First-principles data

MgCdZnSe3 (space group No. 8) by DFT-HSE06 -> calculated band gap 2.3 eV
TaCu3 (space group No. 194) by PET-OMat-S (machine-learned potential) -> elastic constant C44 62.66 GPa, Poisson's ratio (Hill average) 0.405
YPt2Ag (space group No. 139) by DFT-HSE06 -> density of states within about 0.2 eV of the Fermi level 0.231 states/eV per atom, mean Fermi velocity 8.612 10⁵ m/s
Si2GeSn (space group Cm), -1% uniaxial strain along [010] by DFT-r2SCAN -> volume 25 Å³/atom
Cd2PbO4 (space group C2/m) by HISS+SOC -> calculated smallest direct gap 2.008 eV
Ta4Nb2V (space group No. 65) by BLYP (remark: doubtful: it includes the strain energy of another functional's geometry) -> energy of formation 0.1 eV/atom
HfRuRhIn (space group No. 216) by DFT-r2SCAN (remark: doubtful) -> electron-phonon coupling constant λ 0.042, electrons' mean free path at 300 K 61.54 nm
Cs2KIrO6 (space group No. 225) by DFT-PBEsol -> lowest optical phonon at the zone centre (negative if imaginary) 61.90 cm⁻¹
LaBrI2 (space group Cmcm), +1.5% biaxial strain in the (010) plane by HSE06+D3 -> lattice constant a 4.410 Å, lattice constant b 14.03 Å, lattice constant c 10.09 Å, density 5.028 g/cm³, mean distance to the nearest neighbour 3.136 Å, shortest distance from I to its first shell of neighbours 3.316 Å
In3Al2N2P3 (space group No. 160), +1.2% uniaxial strain along [1-100] by DFT-r2SCAN -> energy relative to the unstrained cell 0.892 meV/atom, uniaxial stress, positive in tension 1.373 GPa
Sc3Co2Ga (space group No. 123) by DFT-HSE06 -> volume 17 Å³/atom
CdZn2TeSe2 (space group No. 8) by Stillinger-Weber (force field) -> volume 26 Å³/atom
Cs3RbPd2Se4 (space group C2) by PET-OMAD-S+D3(BJ) (machine-learned potential) -> volume 29 Å³/atom
Pb2MgSnTe4 (space group P4mm) by DFT-HSE06 -> energy of formation -0.5 eV/atom
As4Se3SCl4 (space group No. 8) by rSCAN -> mean electron mass 0.51 m_e
RhPdO2 (space group No. 166), -3% uniaxial strain along [11-20], other dimensions held by DFT-HSE06 -> calculated band gap 0.0 eV; vs experiment: unstrained RhPdO2 (R-3m): band gap 0 eV (metallic, no gap)
CrC2 (space group No. 191) by DFT (LDA) (remark: not the ground state) -> density of states within about 0.2 eV of the Fermi level 0.605 states/eV per atom, mean Fermi velocity 4.040 10⁵ m/s, largest spin moment on one atom 0.000 μB
RbAu (rubidium auride) (space group No. 225), on the lattice of CsAu by DFT-HSE06 -> mean distance to the nearest neighbour 3.721 Å, mean distance from the Rb site to its 6 nearest neighbours 3.721 Å
Ag2La3In (space group No. 123), on the lattice of Mg2La3In by DFT-r2SCAN -> Drude plasma energy (mean over directions) 3.275 eV, Drude plasma energy (in the basal plane) 3.388 eV, Drude plasma energy (along c) 3.036 eV, resistivity times mean free path, ρλ (mean over directions) 20.57 10⁻¹⁶ Ω m², resistivity times mean free path, ρλ (in the basal plane) 19.84 10⁻¹⁶ Ω m², resistivity times mean free path, ρλ (along c) 22.19 10⁻¹⁶ Ω m²
MgTl2SiS4 (space group I-42m) by r2SCAN0 -> calculated band gap 2.4 eV
Ge3C (space group No. 115) by DFT-PBEsol -> elastic Debye temperature 438.2 K
monoclinic gallium sesquisulfide by DFT-PBEsol -> shear modulus (Hill average) 25.33 GPa, Young's modulus (Hill average) 61.48 GPa, Poisson's ratio (Hill average) 0.214, longitudinal speed of sound in a polycrystal 4.344 km/s, transverse speed of sound in a polycrystal 2.621 km/s, elastic Debye temperature 311.6 K
Heusler TiPd2Sn by DFT-HSE06 -> density of states within about 0.2 eV of the Fermi level 0.430 states/eV per atom, mean Fermi velocity 4.971 10⁵ m/s
ZrNbAs (space group I4/mmm), -0.8% biaxial strain in the (001) plane by DFT-r2SCAN -> lowest optical phonon at the zone centre (negative if imaginary) 112.0 cm⁻¹